{"formula": "Ca2AsN3", "sg": "#36", "xc": "DFT-r2SCAN", "ρ [g/cm^3]": 3.62, "energy above the convex hull of competing phases [meV atom⁻¹]": 24, "cohesive energy [eV atom⁻¹]": 4.35}
{"formula": "KSbS2", "sg": "C2/c", "xc": "DFT-HSE06", "calculated direct gap Eg^dir [eV]": 2.37, "calculated E_gap with SO coupling [eV]": 2.27, "ρ [g/cm^3]": 3.07, "energy above the convex hull of competing phases [meV atom⁻¹]": -37, "expt.": "band gap 1.67 eV (polycrystal, 300 K, database entry flagged as not calculated), density 3.19 g/cm³ (direct density measurement)"}